DFT results

[rVV10] tetragonal ordered In0.6Al0.4P (space group I-4m2), +2% biaxial strain in (001), no Poisson relaxation: calculated energy band gap = 0.80 eV [measured: In0.6Al0.4P (alloy, P63mc): band gap = 2.23 eV (nanostructure, 300 K, photoluminescence)]
[GW (G0W0 from r2SCAN)] orthorhombic CdBa2O3 (space group Immm), constrained to the Sr2CdO3 lattice: calculated energy band gap = 3.34 eV
[HSE06] VTi2SiC4 (space group P3m1): atomic volume = 11.8 Å^3/atom
[r2SCAN] monoclinic LaAcCs2Se3S (space group Pm) (remark: doubtful): electron effective mass m* = 0.58 m_0
[vdW-DF-C09] tetragonal Rh4RuFeTi6 (space group I4/mmm): density of states within about 0.4 eV of the Fermi energy = 0.944 states/eV per atom
[PBEsol] hexagonal Ni3SnGe2 (space group P6/mmm): min. optical phonon freq. at Γ (imag. as negative) = 62.02 cm^-1
[MACE-MPA-0+D3(BJ) (machine-learned potential)] cubic NbLuBa2O6 (space group Fm-3m): min. optical phonon freq. at Γ (imag. as negative) = -44.51 cm^-1
[PBEsol] orthorhombic NH4Br (space group Imm2) (remark: doubtful: two programs disagree under PBEsol; without LO-TO splitting): highest Γ-point phonon frequency = 3226 cm^-1 [measured: NH4Br (phase II, disordered cubic (CsCl type), P-43m): highest zone-centre phonon = 3135 cm⁻¹ (single crystal, 300 K, F2 N-H stretch (nu3), highest Raman-active fundamental, Raman scattering)]
[r2SCAN] tetragonal AlAg2BS4 (space group I-4), -1.5% biaxial strain parallel to (001) (remark: without LO-TO splitting): highest Γ-point phonon frequency = 606 cm^-1
[r2SCAN] Ca2FeCo3Si2P2 (space group C2), -1.2% biaxial strain in the (001) plane: longest Fe bond length in the first coordination shell = 2.229 Å, ε⊥ (normal to the (001) plane) = 0.498 %
[MACE-MPA-0 (machine-learned potential)] Mg2Pb3S3Se2 (space group R-3m), +2% biaxial strain in the (10-10) plane: atomic volume = 25.1 Å^3/atom
[HSE06] tetragonal AlZn2NaO4 (space group I-42m): atomic volume = 11.9 Å^3/atom